Simulation summary

At the r2SCAN meta-GGA level, V(Se)^{×} in Be4TeSe3 (P-43m) (pure-element reservoirs, 32-atom supercell) shows a defect formation enthalpy ΔH_f of 5.3 eV. According to GFN1-xTB (tight binding), Nb5Se2S2 (C2/m) has a mean density of states in a window of roughly ±0.4 eV centred on E_F of 1.373 states/eV per atom. According to AM05, Ge has a mean density of states in a window of roughly ±0.4 eV centred on E_F of 0.039 states/eV per atom. According to DFT (PBE), Pb2GeSi3C6 (P31m) has a ΔE_f of 0.6 eV/atom. According to PBE+D3, a (010)-oriented Cd2MgTe3 surface (Imm2) (6.9 Å thick film) (remark: doubtful: it includes the strain energy of another functional's geometry) has an E_surf of 0.4 J/m2. According to DFT (PBEsol), InAl2N3 (Cmc21) has a bulk modulus K of 176 GPa. According to DFT (PBEsol), a (11-20)-oriented Ti2OS2 surface (P-6m2) (6.7 Å thick film) has a mean density of states in a window of roughly ±0.2 eV centred on E_F of 0.620 states/eV per atom. According to DFT (PBE), MoSiO4 (Cmmm) has a mean density of states in a window of roughly ±0.4 eV centred on E_F of 0.338 states/eV per atom. At the DFT (PBEsol) level, W2Ta2CN3 (P3m1) shows a mean density of states in a window of roughly ±0.4 eV centred on E_F of 0.232 states/eV per atom. At the MACE-MPA-0 (machine-learned potential) level, Ti2GeO6 (C222) shows a ΔE_f of -2.7 eV/atom. At the WC level, SrPbHfTiO6 (I-4) (remark: doubtful: it includes the strain energy of another functional's geometry) shows an excess enthalpy over a mechanical mixture of I4/m Sr2HfTiO6 and I4/m Pb2HfTiO6 of -0.791 meV atom⁻¹. At the PBE+D4 level, a two-dimensional (2D) nanosheet of Bi2Sb2Se3S3 (Cm) (thickness 1 layer) (remark: doubtful) shows an E_vac − E_CBM of 5.1 eV. At the DFT (PBE) level, a (11-20)-oriented InLiTe2 surface (P3m1) (4.6 Å thick film) shows an E_surf of 0.2 J/m2. According to RPBE+D3, C(N) (site 8 of 8) in GeSi5N8 (Pm) (1 out of 24) has a net spin magnetization integrated over the cell of 1 μB and a largest atomic spin magnetic moment of 0.357 μB. At the r2SCAN+rVV10 level, a two-dimensional (2D) nanosheet of BiSbS3 (R3m) (layer count 3) (remark: doubtful) shows an ionization potential of 5.8 eV. At the DFT (PBEsol) level, V(O)^{×} (site 2 of 3) in SnTiPb2O6 (I4mm) (30-atom host supercell) shows a largest displacement of a host atom of 0.631 Å. According to DFT (PBEsol), Al2AgCo (P4/mmm) has a cell length a of 2.849 Å, a lattice constant c of 6.696 Å, a density ρ of 6.744 g/cm3, an average nearest-neighbour interatomic distance of 2.539 Å and a separation of the closest pair of atoms of 2.449 Å. According to DFT (PBEsol), anti-NiAs-type NbN has a cell length a of 2.958 Å and a lattice constant c of 5.503 Å. Measurements on it find a = 2.968, c = 5.535 Å (δ (NbN II), hexagonal, X-ray powder diffraction). According to DFT (PBEsol), Na3Ag5Se4 (P-43m) has a theoretical bandgap energy of 0.0 eV. According to r2SCAN meta-GGA, Y2LuLaN3F3 (Pm) (remark: doubtful: it includes the strain energy of another functional's geometry) has an excess enthalpy over a mechanical mixture of Pm La2Y2N3F3 and Pm Lu2Y2N3F3 of 16.10 meV atom⁻¹. At the DFT (PBEsol) level, S(C) in Ti4CN3 (Pm-3m) (1 out of 4) (remark: doubtful) shows a ΔE_sub of 1.0 eV. At the SevenNet-l3i5+D3(BJ) (machine-learned potential) level, BGaAlP3 (Imm2) shows a ΔE_f of -0.4 eV/atom. At the PW91 level, Ti2PbCaO5S (Amm2) (remark: doubtful) shows a CBM effective mass of 0.98 m_e. According to PBE+D3(BJ), a sheet of YScCl6 (R3) (2 layers) has a theoretical smallest valence-to-conduction band gap at the same k-point of 4.126 eV. At the DFT (PBEsol) level, a (10-10)-oriented MoW2 surface (P-3m1) (15.4 Å thick film) shows a mean density of states in a window of roughly ±0.2 eV centred on E_F of 0.594 states/eV per atom. According to DFT (PBE), BiPb2Hf2Sr2 (Cc) has a mean Bi–neighbor distance (6 nearest neighbors) of 3.195 Å. According to DFT (PBEsol), θ-Al2O3 (C2/m) has a mean atomic volume of 9 Å3/atom. Experimentally, Al2O3 (C2/m) has a volume of 9.37 Å³/atom (diffraction). According to DFT (PBEsol), NbHfCN (P4/mmm) has a cell length a of 3.183 Å, a lattice constant c of 4.446 Å, a density ρ of 10.97 g/cm3, an average nearest-neighbour interatomic distance of 2.223 Å and a mean N–neighbor distance (6 nearest neighbors) of 2.241 Å. According to SCAN, MgGaAlO4 (R3m) has a theoretical largest E_g near the Fermi energy of 3.622 eV and a theoretical ε(lowest unoccupied) − ε(highest occupied) of 3.622 eV. At the DFT (PBEsol) level, the (11-20) surface of CdZnSSe (P3m1) (8.2 Å film) (remark: doubtful: it includes the strain energy of another functional's geometry) shows an E_surf of 0.2 J/m2. At the DFT (PBEsol) level, a neutral Hf vacancy (next to 1 S and 5 Se) in a sheet of HfSSe (27-atom cell) shows a theoretical largest E_g near the Fermi energy of 1.068 eV and a theoretical ε(lowest unoccupied) − ε(highest occupied) of 1.068 eV. At the DFT (PBEsol) level, a (11-20)-oriented Pb3C2Ge surface (P3m1) (7.8 Å thick film) shows an average nearest-neighbour interatomic distance of 2.295 Å, a film thickness t from the outermost nuclear positions of 6.571 Å and a separation of the closest pair of atoms of 2.201 Å.